First-principles data

## CO2-III, +2.25% biaxial strain in the (010) plane
HSE06+D3 results
volume: 15.6 Å^3/atom
measured: unstrained CO2 (Pa-3): volume = 14.82 Å³/atom (150 K, diffraction)

## Ga5Al3Te3Se5 (space group P3m1), at 2 GPa
HSE06+D3 results
volume: 25.4 Å^3/atom